Simulation summary

## BaAu$_{2}$HfSe$_{4}$ [I222]
M06 results
theoretical band-gap energy: 2.12 eV

## C8H16N2O8S2 [P-1], -1% uniaxial strain along [001]
HSE06+BSE results
ground-state direct-exciton binding energy: 2.920 eV

## Ca$_{2}$OS [Pmmn]
DFT-PBEsol results
theoretical smallest valence-to-conduction band gap at the same k-point: 2.308 eV

## Na$_{2}$Ba$_{2}$UO$_{2}$S$_{4}$ [P$\bar{1}$], ε$_{biax}$ = +4.5% in the (001) plane
DFT-r2SCAN results
maximum first-shell bond length around sodium: 2.569 Å

## ordered Rh$_{5}$Sn$_{0.5}$Ge$_{2.5}$ [Pm], ε$_{biax}$ = +3% in the (001) plane
DFT-r2SCAN results
density of states within about 0.4 eV of the Fermi energy: 0.531 states/eV per atom
strain energy: 18.31 meV/atom
avg. in-plane stress (+ = tension): 6.127 GPa

## tetragonal BeAg2GeS4 [I-4, No. 82]
SOGGA results
formation energy per atom: -0.43 eV atom⁻¹

## HfZrMo4O16 [C2]
B3PW91 results
theoretical smallest valence-to-conduction band gap at the same k-point: 4.716 eV

## Cs$_{2}$AuI$_{3}$Br$_{2}$ [P$\bar{1}$]
evGW0@r2SCAN results
theoretical band-gap energy: 1.05 eV

## M'-type lutetium tantalate, ε$_{biax}$ = -1.5% in the (010) plane
DFT-r2SCAN results
a: 4.992 Å
unit cell dimension b: 5.516 Å
c: 5.172 Å
density ρ: 9.849 g/cc
average distance from each atom to its closest neighbor: 1.961 Å
shortest O–X distance (X in the first shell): 1.870 Å
measured: LuTaO4 (M'-type fergusonite, P2/a, P2/c): a = 5.237, b = 5.424, c = 5.058 Å (ceramic, P2/a setting, powder XRD, on the paper's own axes); unstrained LuTaO4 (phase not stated): density 9.75 g/cm³

## chromium disulfide (CrS$_{2}$) [C2/m], with the lattice vectors of TiS$_{2}$
DFT (LDA) results
density of states within about 0.4 eV of the Fermi energy: 0.719 states/eV per atom
near-E$_{F}$ spin polarization: 80.91 %
maximum local spin moment: 2.412 μB

## Cd$_{7}$STe$_{6}$ [R3m], ε$_{biax}$ = +1% in the (0001) plane
Stillinger-Weber (force field) results
strain energy: 1.739 meV/atom
avg. in-plane stress (+ = tension): 0.861 GPa

## Nb2WSi3C6 [P3m1], +2.25% shear strain between [11-20] and [0001]
DFT-PBEsol results
density of states within about 0.4 eV of the Fermi energy: 0.385 states/eV per atom
strain energy: 0.958 meV/atom
shearing stress: 1.113 GPa

## FeOI [P2/c]
BEEF-vdW results
mean atomic volume: 22.3 Å³ per atom

## C$_{2}$F$_{6}$Hg$_{2}$O$_{6}$S$_{2}$ [P$\bar{1}$]
r2SCAN+D3(BJ) results
remark: without LO-TO splitting
ω$_{max}$(Γ): 1268 1/cm

## MgCdZn$_{2}$Te$_{4}$ [I$\bar{4}$m2]
DFT-r2SCAN results
theoretical band-gap energy: 0.00 eV

## YCuC [P42/mmc]
DFT-r2SCAN results
density of states within about 0.2 eV of the Fermi energy: 0.210 states/eV per atom
VRH shear modulus G: 55.67 GPa
Hill-averaged Young's modulus: 145.5 GPa
elastic stiffness constant C$_{11}$: 275.8 GPa
elastic stiffness constant C$_{12}$: 75.74 GPa
elastic stiffness constant C$_{13}$: 58.45 GPa

## Si4C3Ge [Pm], +1.2% shear strain between [100] and [010]
DFT-PBEsol results
average distance from each atom to its closest neighbor: 1.951 Å
shortest Ge–X distance (X in the first shell): 2.249 Å
maximum first-shell bond length around germanium: 2.282 Å

## TaMoSi$_{3}$C$_{5}$ [R3m]
DFT-PBEsol results
mean atomic volume: 11.5 Å³ per atom

## C$_{6}$H$_{2}$B$_{2}$Cl$_{2}$Se$_{4}$ [P$\bar{1}$], ε$_{biax}$ = -1% in the (001) plane
BEEF-vdW results
theoretical smallest valence-to-conduction band gap at the same k-point: 2.916 eV

## SrFeCr$_{2}$O$_{8}$ [P$\bar{3}$m1], +2% strain along the [11$\bar{2}$0] axis, no transverse cell relaxation
DFT-r2SCAN results
average distance from each atom to its closest neighbor: 1.759 Å
shortest O–X distance (X in the first shell): 1.620 Å
maximum first-shell bond length around oxygen: 1.670 Å

## Co$_{3}$Pt [I4/mmm]
BEEF-vdW results
total magnetic moment per atom: 1.39 μB/atom

## cadmium hexafluorozirconate (CdZrF$_{6}$) [Cmme]
DFT-r2SCAN results
formation energy per atom: -3.46 eV atom⁻¹

## Pd$_{2}$AgSn [P4/mmm]
TM results
mean atomic volume: 16.4 Å³ per atom

## C$_{12}$H$_{14}$Ru [P2$_{1}$2$_{1}$2$_{1}$], under 4.5 GPa pressure
rVV10 results
mean atomic volume: 7.2 Å³ per atom
measured: C12H14Ru (P212121) at ambient pressure: volume 8.68 Å³/atom (100 K, diffraction)

## Mg$_{3}$YLu$_{2}$Co$_{2}$Au [Amm2], with the lattice vectors of Mg$_{3}$YLu$_{2}$Ir$_{2}$Au
DFT-r2SCAN results
theoretical band-gap energy: 0.00 eV

## Si$_{2}$HCl$_{5}$ [P2$_{1}$/c], +2.4% axial strain in the [001] direction
rVV10 results
directional harmonic mean hole mass ⟨1/m$_{h}$*⟩⁻¹: 2.609 m_e
strain energy: 0.465 meV/atom
uniaxial tensile stress (negative in compression): 0.239 GPa

## MgZn3SeSTe2 [Cm]
DFT-HSE06 results
theoretical band-gap energy: 2.29 eV

## C3H9ISn [P21/m], at 4.5 GPa
DD-r2SCANH results
remark: doubtful: the cells may differ in a second way, such as a distortion that only some of them made, so their differences needn't come from the stated change
theoretical band-gap energy: 5.25 eV

## VMoNi$_{8}$ [P4/m], +0.8% axial strain in the [100] direction
DFT-PBEsol results
density of states within about 0.2 eV of the Fermi energy: 1.175 states/eV per atom
strain energy: 0.372 meV/atom
uniaxial tensile stress (negative in compression): 1.520 GPa

## Mg$_{2}$Cd$_{2}$SSe$_{3}$ [P3m1]
DFT-PBEsol results
remark: without LO-TO splitting
ω$_{max}$(Γ): 351 1/cm

## Mn$_{2}$RuC$_{6}$N$_{6}$ [P$\bar{3}$1m]
DFT-r2SCAN results
total magnetic moment per atom: 0.00 μB/atom

## ordered Ge$_{2.5}$Si$_{1.5}$C$_{3}$ [Cm]
DFT (LDA) results
density of states within about 0.4 eV of the Fermi energy: 0.101 states/eV per atom